Simulation summary

Task: estimate the TPSS result for an atomically thin sheet of La₂GeBr₂ (+2.4% in-plane biaxial strain).
Answer: energy relative to the unstrained structure 3.477 meV/atom and average in-plane stress σ_2D (+ tensile, − compressive) 1.673 N/m

Task: estimate the rev-vdW-DF2 result for orthorhombic GeS (Pnma) (-2% uniaxial strain along [010]).
Answer: atomic volume 20.8 Å^3/atom
Experimentally, unstrained GeS (Pnma) has a volume of 20.48 Å³/atom (diffraction).

Q: What does r2SCAN give for BC8 elemental silicon (under an applied pressure of 1.5 GPa) (remark: without LO-TO splitting)?
A: The highest-frequency Γ mode without LO–TO splitting is 473 1/cm.
Measurements on Si (diamond cubic, Fd-3m) at ambient pressure find a highest zone-centre phonon of 520 cm⁻¹ (single crystal, micro-Raman).

Q: What does PET-MAD-S 1.6+D3(BJ) (machine-learned potential) give for rhombohedral GaScAl₂O₆ (#146) ((0001) plane strained biaxially by -2.25%)?
A: The atomic volume is 9.2 Å^3/atom.